Computed values

PET-OMat, anharmonic (SCPH), static frequency at 300 K, on a structure that the potential relaxed and DFT didn't gives FeCsO2 in Fd-3m, no. 227 (temperature: 300) a static frequency of the lowest optical mode at Γ at 300 K by SCPH in a learned potential of -55 cm⁻¹. DFT (r2SCAN) predicts that the (10-11) surface of PbGa2Al3TaO11 in P63mc has a surface energy of 1.40 J/m². HSE06, on the structure from r²SCAN+U, of the electrons alone, at long wavelengths gives Ti2CoCaO6 in R3, no. 146 a birefringence of 0.181 and a refractive index of 2.148. hybrid DFT (HSE06) predicts that Tm2TeS2 in Immm (remark: 4f levels left out) has a calculated band gap of 2.46 eV. DFT (r2SCAN) predicts that NiTc3Sc4 in Im-3m, no. 229 has a calculated band gap of 0.00 eV. DFT (r2SCAN) gives GaGe2 in I41/amd, no. 141 a root-mean-square Fermi velocity of 7.84 10⁵ m/s, a plasma frequency along a of 5.09 eV, a plasma frequency along b of 5.09 eV and a plasma frequency along c of 3.57 eV. DFT (r2SCAN) predicts that Tm in Fm-3m, no. 225 (remark: 4f moments left out) has a net magnetic moment of 0.00 μB per atom. Measurements on Tm (phase not stated) find a saturation moment per atom of 7.14 μB (ferromagnetic moment at about 0 K). DFT (r2SCAN) predicts that Cd15Nd4S21 in P31m, no. 157 has a volume of 26.3 Å³ per atom. DFT (r2SCAN) gives Al3Co3Si4 in Im-3m, no. 229 a net magnetic moment of 0.00 μB per atom. r²SCAN, from the Fermi surface gives IrY in Cmcm, no. 63 a mean plasma frequency of 2.04 eV. DFT (PBEsol) predicts that ZrFr2O3 in Cmce, no. 64 has a net magnetic moment of 0.00 μB per atom. DFT (r2SCAN) gives Gd2Mo4O15 in P-1 a volume of 15.2 Å³ per atom. In experiments on it, the volume is 15.09 Å³/atom (296 K, diffraction).